Computed values

Calculations on BBeCu5F16Li in P1, triclinic with DFT-HSE06 yield a calculated direct gap Eg^dir of 4.53 eV. With r2SCAN+rVV10, we obtain for GeInTe3 in R-3, rhombohedral (temperature: 300) a κ_lat along the highest-conductivity axis (T = 300 K, r2SCAN+rVV10) of 2.3 W/mK, a directionally averaged lattice thermal conductivity κl at 300 K for a monoisotopic composition (Peierls–Boltzmann equation, r2SCAN) of 1.78 W/mK, a four-phonon contribution to the total scattering rate of heat-carrying phonons at 300 K (BTE, r2SCAN) of 6 % and a phonon mean free path at 50% cumulative lattice thermal conductivity at 300 K (BTE, r2SCAN) of 37.7 nm. With DFT-r2SCAN, we obtain for F23Hg6K3Sn4 in C2/m, monoclinic a mass per unit volume of 5.71 g/cm^3, an energy above the convex hull of competing phases of 21 meV per atom and a cohesive energy (E_coh) of 3.43 eV/atom. With r2SCAN+rVV10, we obtain for GeI3Li in Imm2, orthorhombic a net magnetization of 0.00 Bohr magnetons per atom. Calculations on monoclinic B2O6Zn3 with DFT-r2SCAN yield an electron band mass of 0.45 m0. With BEEF-vdW, we obtain for YbCu5 in P6/mmm a net magnetization of 0.00 Bohr magnetons per atom. Calculations on BrClHgK in I4/mmm, tetragonal with r2SCAN+rVV10 yield a formation enthalpy of -1.23 eV/atom. Calculations on Ga2Ir3La in P6/mmm, hexagonal with DFT-r2SCAN yield a mass per unit volume of 13.40 g/cm^3, an energy above the convex hull of competing phases of -41 meV per atom, a cohesive energy (E_coh) of 5.91 eV/atom and a total DOS at the Fermi energy of 0.56 per eV per atom. Calculations on SnO in Pca21 with DFT-HSE06 yield a calculated band-gap energy of 2.35 eV. As measured, SnO (P4/nmm) has a band gap of 0.7 eV. Calculations on O4PaTl in I41/a, tetragonal with DFT-HSE06 yield a calculated direct gap Eg^dir of 3.11 eV. With DFT-r2SCAN, we obtain for Li3Pd2 in R-3m, rhombohedral a formation enthalpy of -0.32 eV/atom. Calculations on MnNbO4 in I41md, tetragonal with r2SCAN+rVV10, averaged at 300 K yield an average effective mass of holes of 4.08 m0. With r2SCAN+D4, averaged at 300 K, we obtain for Br2CdS3Sb2 in P21/m, monoclinic an average effective mass of holes of 1.53 m0. With DFT-r2SCAN, we obtain for F6Hg3OSb2 in C2, monoclinic a net magnetization of 0.00 Bohr magnetons per atom. Calculations on Li2Si3B2O10 in I-42d with DFT-HSE06 yield a calculated band-gap energy of 8.34 eV. Calculations on BaF4O2U in C2/m, monoclinic with DFT-r2SCAN yield a formation enthalpy of -3.75 eV/atom. With DFT-r2SCAN, we obtain for CoSnY in Pnma, orthorhombic a formation enthalpy of -0.50 eV/atom. Calculations on Hg2SnF6 in P-1 with DFT-HSE06 yield a calculated direct gap Eg^dir of 3.84 eV. Calculations on AgK2Se4V in Fddd, orthorhombic with r2SCAN+rVV10 yield a net magnetization of 0.00 Bohr magnetons per atom. With DFT-r2SCAN, we obtain for Hg2IInSe3 in P21, monoclinic a net magnetization of 0.00 Bohr magnetons per atom. Calculations on BiF6Xe2Y in Fm-3m, cubic with DFT-r2SCAN yield a static relative permittivity of 15.3. Calculations on Th2N2S in P-3m1 (temperature: 300) with Boltzmann equation in PET-MAD, on a structure that the potential relaxed and DFT didn't yield a MLIP-BTE fraction of phonon thermal conductivity arising from intermode tunneling at 300 K of 0.0 %, a proportion of heat-carrying phonon scattering due to 4-phonon interactions at 300 K (Peierls-Boltzmann equation, machine-learning force field) of 6 % and a phonon mean free path at which the normalized cumulative κL reaches 0.5 (BTE with an MLFF, T = 300 K) of 65.5 nm. Calculations on IKO3 in R-3, rhombohedral with DFT-r2SCAN yield an energy above the convex hull of competing phases of 36 meV per atom. With DFT-r2SCAN, we obtain for Ru2Si3Y3 in Cmcm, orthorhombic a formation enthalpy of -0.91 eV/atom.